{"formula": "(001) Rh₂Ru surface", "sg": "I4/mmm", "case": "5.7 Å thick layer", "xc": "HISS", "workfunction [eV]": 4.45}
{"formula": "C₂In₂VZr₃", "sg": "P3m1", "xc": "HISS", "remark": "doubtful: a missing or small moment may come from starting with too little spin, or none", "D(E) averaged from about 0.4 eV below to about 0.4 eV above EF [states/eV per atom]": 0.287}
{"formula": "GaLaRh", "sg": "P6₃/mmc", "xc": "r²SCAN-L", "D(E) averaged from about 0.4 eV below to about 0.4 eV above EF [states/eV per atom]": 0.763}
{"formula": "AgBSe₂", "case": "Ge_B center in a sheet, 1 out of 8", "xc": "mBEEF", "remark": "doubtful: it includes the strain energy of another functional's geometry", "energy of substitution [eV]": 0.63}
{"formula": "NiSi2", "sg": "Fm-3m", "case": "Mo substituting for Ni, 1 in 16", "xc": "HSE06", "remark": "doubtful", "D(E) averaged from about 0.4 eV below to about 0.4 eV above EF [states/eV per atom]": 0.213}
{"formula": "(110) CuNb₂Ti surface", "sg": "P4mm", "case": "9.2 Å thick layer", "xc": "BEEF-vdW", "remark": "doubtful: it includes the strain energy of another functional's geometry", "surface formation energy [J/m2]": 2.04}
{"formula": "La2CuSbS5", "sg": "Ima2", "case": "Hg substituting for Sb, 1 in 4", "xc": "PBEsol+D3(BJ)", "remark": "doubtful: it includes the strain energy of another functional's geometry", "energy of substitution [eV]": 1.57}
{"formula": "NaAg2AsO4", "sg": "I-42m", "case": "(100) surface, 12.3 Å film", "xc": "LDA", "remark": "doubtful: it includes the strain energy of another functional's geometry", "surface formation energy [J/m2]": 0.73}
{"formula": "(100) AlIn₃N₅Sc surface", "sg": "Imm2", "case": "5.1 Å thick layer", "xc": "PBEsol", "remark": "doubtful: the cell's symmetry or starting geometry may have kept it from a lower structure", "surface formation energy [J/m2]": 1.63}
{"formula": "Mg₃Nb₆O₁₁", "sg": "P-3m1", "case": "Br_O center (next to 1 Mg and 3 Nb), 1 out of 22", "xc": "r²SCAN+D3(BJ)-ATM", "remark": "doubtful: it includes the strain energy of another functional's geometry", "energy of substitution [eV]": 4.10}
{"formula": "(010) CrN₃Zr₂ surface", "sg": "Immm", "case": "6.7 Å thick layer", "xc": "HSE06", "D(E) averaged from about 0.2 eV below to about 0.2 eV above EF [states/eV per atom]": 0.145, "spin polarization ratio near the Fermi energy [%]": -16.07, "maximum spin magnetic moment on a single atom [Bohr magnetons]": 3.054}
{"formula": "MnCo2Ni12", "sg": "C2/m", "xc": "r2SCAN", "density ρ [g/cm3]": 9.042, "mean distance to the closest neighbouring atom [Å]": 2.462, "unit cell dimension a [Å]": 4.283, "unit cell dimension b [Å]": 7.418, "c lattice constant [Å]": 10.24, "cell angle beta (conventional cell) [degrees]": 98.01}
{"formula": "(100) ordered InP₀.₄As₀.₆ surface", "sg": "C2", "case": "19.0 Å thick layer", "measured": "InP0.4As0.6 (alloy, F-43m): band gap 0.79 eV (film, 77 K, photoluminescence)", "xc": "HSE06", "computed lowest direct bandgap [eV]": 1.358}
{"formula": "MoTi₃V₂", "sg": "Cmmm", "xc": "HISS", "remark": "not the ground state; doubtful", "computed VBM–CBM gap [eV]": 0.00}
{"formula": "Cu₃Ge₄La₂Mn", "sg": "P-4m2", "case": "neutral Mn_Ge center (site 1 of 3), 30-atom host supercell", "xc": "r2SCAN", "mean radial displacement of the defect's first coordination shell (positive outward) [Å]": 0.062, "largest displacement of a host atom [Å]": 0.137}
{"formula": "Co₃GeSi₂", "sg": "P-3m1", "xc": "LDA", "remark": "doubtful: it includes the strain energy of another functional's geometry", "energy of mixing ΔE_mix (reference states: CoSi and CoGe, both in space group Pm-3m) [meV per atom]": 27.64}
{"formula": "CuIr", "case": "(110) slab, approximately 8 Å in thickness, {110}-oriented with respect to the parent tetragonal axes", "xc": "LDA", "workfunction [eV]": 5.53}
{"formula": "(110) Al₅NiRu₄ surface", "sg": "P4/mmm", "case": "8.4 Å thick layer", "xc": "BEEF-vdW", "D(E) averaged from about 0.2 eV below to about 0.2 eV above EF [states/eV per atom]": 0.752}
{"formula": "K2BaCd2Te4", "sg": "C2/m", "case": "(010) surface, 9.2 Å film", "xc": "HISS", "CBM depth below vacuum [eV]": 2.71}
{"formula": "Cs₃FH₂", "sg": "Immm", "case": "Ba_Cs center (site 2 of 2), 1 out of 27", "xc": "PET-OMat-S (machine-learned potential)", "energy of substitution [eV]": -0.71}
{"formula": "Al5As2Sb3", "sg": "R3m", "case": "neutral Al vacancy (site 5 of 5), 40-atom cell", "xc": "r²SCAN+D3(BJ)-ATM", "remark": "doubtful", "total spin moment per cell [Bohr magnetons]": 1.029}
{"formula": "O₅RhW", "sg": "Pmma", "xc": "LDA", "remark": "doubtful: it includes the strain energy of another functional's geometry", "formation energy [eV/atom]": -1.88}
{"formula": "(010) Ge₄ScZr surface", "sg": "Amm2", "case": "7.6 Å thick layer", "xc": "mBEEF", "workfunction [eV]": 4.45}
{"formula": "Ag2ClBr", "sg": "I-42d", "xc": "PBEsol", "volume [Å3/atom]": 27.1}
{"formula": "AlGa₂InSe₆", "sg": "Cm", "xc": "rev-vdW-DF2", "electron effective mass m* [m₀]": 0.12}
{"formula": "Sb10Se3", "sg": "R-3m", "case": "S substituting for Se (6-fold site), 1 in 12", "xc": "HSE06+D3(BJ)", "D(E) averaged from about 0.4 eV below to about 0.4 eV above EF [states/eV per atom]": 0.104}
{"formula": "As₄Ga₇NP₂", "sg": "P1", "case": "Se_As center (site 4 of 4), 1 out of 8", "xc": "PBEsol", "computed HOMO-LUMO energy gap ΔEHL [eV]": 0.000}
{"formula": "Mo₂Se₈TiW", "sg": "Imm2", "case": "neutral Va_Mo center, 24-atom host supercell", "xc": "LDA", "D(E) averaged from about 0.4 eV below to about 0.4 eV above EF [states/eV per atom]": 0.511}
{"formula": "Br₁₈Mg₃MnSn₂", "sg": "P-1", "xc": "r2SCAN", "volume [Å3/atom]": 28.0}
{"formula": "(0001) BiCo₃La₃ surface", "sg": "P6₃/m", "case": "10.6 Å thick layer", "xc": "r2SCAN", "mean distance to the closest neighbouring atom [Å]": 2.588, "slab thickness between the outermost nuclei [Å]": 9.116, "minimum interatomic distance [Å]": 2.253}
{"formula": "(10-10) SeSiY₂ surface", "sg": "R-3m", "case": "4.7 Å thick layer", "xc": "r²SCAN+D3(BJ)", "workfunction [eV]": 3.48}
{"formula": "Co₅MoTa₂", "sg": "Pmmm", "xc": "EAM (force field)", "volume [Å3/atom]": 13.0}